Simulation summary

## orthorhombic Sr$_3$Au$_2$Zn$_3$ (No. 63)
r²SCAN+rVV10 results
density: 6.78 g cm⁻³
ΔE vs. competing phases: 28 meV per atom
cohesive energy per atom: 2.80 eV per atom
N(E$_F$): 0.63 per eV per atom

## trigonal CaMg$_2$Be$_2$Mo$_2$N$_6$ (No. 164)
HSE06 results
calculated electronic band gap: 1.0 eV

## tetragonal FeCrWO$_6$ (No. 102)
r²SCAN+U results
atomic volume: 11 Å3/atom

## TaWMoAl (Pmmm), (101) surface
r2SCAN results
surface formation energy: 2.9 J/m2

## trigonal V$_2$Re (No. 164), (12-32) slab
r2SCAN results
surface formation energy: 3.6 J/m2

## Li4SiO4 (Cmcm)
r2SCAN results
shear modulus G: 60 GPa
Young's modulus E: 149 GPa
lab value: Li4SiO4 (P21/m): Young's modulus 138 GPa (ceramic)

## tetragonal Sm$_3$Ni$_4$Si$_4$I (No. 119)
a learned potential, on slabs that it relaxed and DFT didn't results
area-weighted surface energy of the Wulff shape (MLIP-relaxed slabs, no DFT relaxation): 0.90 J/m2
area fraction of the dominant facet family in the Wulff shape (MLIP-relaxed slabs, no DFT relaxation): 54 %
Wulff shape flatness (MLIP-relaxed slabs, no DFT relaxation): 2.72
elongation of the Wulff polyhedron based on surface slabs relaxed by a machine-learned force field instead of DFT: 1
ECS sphericity from MLFF-relaxed slabs without DFT relaxation: 0.79

## monoclinic Li$_2$MnO$_3$, ion: H, by: interstitial, directions: 1
r²SCAN+U (on a learned potential's structures, which DFT didn't relax again where its forces were small, with any size correction from that potential's own relaxations) results
migration energy E$_m$ of H_i along the easiest route: 0.41 eV

## spinel cadmium aluminum sulfide
r²SCAN+rVV10 results
density: 3.62 g cm⁻³
ΔE vs. competing phases: -26 meV per atom
cohesive energy per atom: 4.16 eV per atom
lab value: density 3.65 g/cm³ (spinel, high-pressure phase, made at 4.5 GPa and 400 C, X-ray density)

## triclinic Sr$_5$LaV$_2$O$_7$N$_3$ (No. 2)
r2SCAN results
bulk modulus: 70 GPa

## rhombohedral CaZr$_2$O$_2$ (No. 166), (01-15) slab
r2SCAN results
surface formation energy: 1.3 J/m2

## Mg2Ti5ReN8 (Immm)
r2SCAN results
bulk modulus: 268 GPa

## Ag2HgGeSe2S2 (P1)
r2SCAN results
calculated smallest direct gap: 0.70 eV

## Zr6TaIn3C6Bi2 (P-3m1), face: (0 1 8)
r²SCAN+rVV10 results
contribution of {018} to the surface area of the equilibrium crystal shape (ECS): 30 %

## HfTa2O3(PO4)2F2 (Pc)
HSE06 results
calculated electronic band gap: 5.2 eV

## orthorhombic RhBi$_3$ (No. 62)
r²SCAN+rVV10 results
ΔH$_f$: -0.1 eV per atom

## tetragonal Mg$_3$HgSe$_4$ (No. 121), (1 1 0) slab
r²SCAN+rVV10 results
surface formation energy: 0.6 J/m2

## BeWO4N2 (P63mc)
G0W0 with the Bethe-Salpeter equation (from r²SCAN) results
calculated optical bandgap at the G0W0/BSE level: 5.58 eV
lowest direct exciton energy (G0W0+BSE): 5.61 eV
calculated binding energy of the exciton associated with the optical gap: 2.29 eV

## α-bismuth orthoarsenate
a learned potential, on slabs that it relaxed and DFT didn't results
area-weighted surface energy of the Wulff shape (MLIP-relaxed slabs, no DFT relaxation): 0.60 J/m2
area fraction of the dominant facet family in the Wulff shape (MLIP-relaxed slabs, no DFT relaxation): 24 %
Wulff shape flatness (MLIP-relaxed slabs, no DFT relaxation): 1.37
elongation of the Wulff polyhedron based on surface slabs relaxed by a machine-learned force field instead of DFT: 1.11
ECS sphericity from MLFF-relaxed slabs without DFT relaxation: 0.91

## Rh2GaBi (P4/nmm)
r2SCAN results
magnetic moment per atom: 0.0 μ_B/atom

## rhombohedral BiInTe$_2$ (No. 166), H interstitial (H$_{\mathrm{i}}$)
r²SCAN+rVV10 results
binding energy E$_b$ of one inserted H atom: -1.25 eV
lattice volume expansion due to a single hydrogen interstitial: -3.3 Å³
change in total magnetic moment of the cell on adding one H atom: 0.00 Bohr magnetons

## monoclinic Co$_3$Ge$_2$O$_5$Cl$_4$ (No. 8)
r²SCAN+U+rVV10 results
remark: the magnetic order is undecided
highest magnetic moment on any atom: 2.59 Bohr magnetons
saturation magnetic polarisation J$_s$: 0.48 T
energy change from FM to the most stable non-FM ordering: 0.0 meV per magnetic atom

## orthorhombic FeVSi$_2$O$_6$ (No. 33)
r²SCAN+U results
highest magnetic moment on any atom: 3.35 Bohr magnetons
saturation magnetic polarisation J$_s$: 0.00 T
energy change from FM to the most stable non-FM ordering: -67.6 meV per magnetic atom

## triclinic EuMgHg$_{10}$Se$_4$S$_8$ (No. 1)
r²SCAN+rVV10 results
ΔH$_f$: -0.5 eV per atom

## trigonal Sc$_{35}$GeN$_{32}$ (No. 156)
r2SCAN results
ΔH$_f$: -2.1 eV per atom

## BiAs3O6 (P-3)
r²SCAN+rVV10 results
ΔH$_f$: -1.3 eV per atom

## orthorhombic dicopper oxide (Cu$_2$O) (No. 67)
r²SCAN+U+rVV10 results
atomic volume: 13 Å3/atom
lab value: Cu2O (Pn-3m): volume 12.96 Å³/atom (diffraction)

## Mo2Sn30Ge15Si15Bi2 (P1)
r2SCAN results
ΔH$_f$: 0.2 eV per atom

## tetragonal Lu$_4$Pd$_3$ (No. 139)
r²SCAN+rVV10 results
magnetic moment per atom: 0.0 μ_B/atom

## La6Sc4Al5BO24 (I-4c2)
HSE06 results
atomic volume: 13 Å3/atom

## monoclinic Sc$_2$Hf$_5$Nb$_3$C$_{10}$ (No. 12), (7 1 -1) slab
r2SCAN results
work function φ: 4.0 eV

## orthorhombic GdSAt (No. 59)
r²SCAN+rVV10 results
layer exfoliation energy: 12.8 meV/Å²
exfoliation energy without dispersion correction: 2.6 meV/Å²